{"compound": "TaWMoN3", "space_group": "P-6", "method": "PBEsol", "electronic DOS in a window of about ±0.2 eV centered on the Fermi energy [states/eV per atom]": 0.579}
{"compound": "Sn2CS2", "space_group": "I4/mmm", "method": "r2SCAN+rVV10", "electronic DOS in a window of about ±0.2 eV centered on the Fermi energy [states/eV per atom]": 0.262}
{"compound": "Al2NP", "space_group": "P-4m2", "method": "WC", "electronic DOS in a window of about ±0.2 eV centered on the Fermi energy [states/eV per atom]": 0.099}
{"compound": "alpha-Sr2VO4", "method": "vdW-DF-cx", "electronic DOS in a window of about ±0.2 eV centered on the Fermi energy [states/eV per atom]": 0.319, "spin polarization near the Fermi level [%]": 83.10, "max. atomic spin moment ms [Bohr magnetons]": 0.744}
{"compound": "NbCo2", "space_group": "Fd-3m", "method": "PBEsol", "electronic DOS in a window of about ±0.2 eV centered on the Fermi energy [states/eV per atom]": 1.564, "Hill-averaged shear modulus GH [GPa]": 130.4, "VRH Young's modulus [GPa]": 335.2, "elastic stiffness c11 [GPa]": 402.3, "elastic stiffness c12 [GPa]": 189.8, "elastic stiffness c44 [GPa]": 149.5, "experimental value": "Young's modulus = 290 GPa (nanoindentation)"}
{"compound": "IrMoO5", "space_group": "Amm2", "system": "-1.2% biaxial strain in the (001) plane", "method": "LDA", "electronic DOS in a window of about ±0.2 eV centered on the Fermi energy [states/eV per atom]": 0.256, "strain energy per atom [meV per atom]": 7.259, "mean biaxial stress (tension positive) [GPa]": -7.910}
{"compound": "TaCu", "space_group": "R-3m", "method": "LDA", "electronic DOS in a window of about ±0.2 eV centered on the Fermi energy [states/eV per atom]": 0.765, "average vF [10⁵ m/s]": 5.200}
{"compound": "TaNbCN", "space_group": "P4/mmm", "system": "+1.2% biaxial strain in the (001) plane", "method": "PBE", "electronic DOS in a window of about ±0.2 eV centered on the Fermi energy [states/eV per atom]": 0.415, "average vF [10⁵ m/s]": 8.456, "strain energy per atom [meV per atom]": 7.132, "mean biaxial stress (tension positive) [GPa]": 8.862}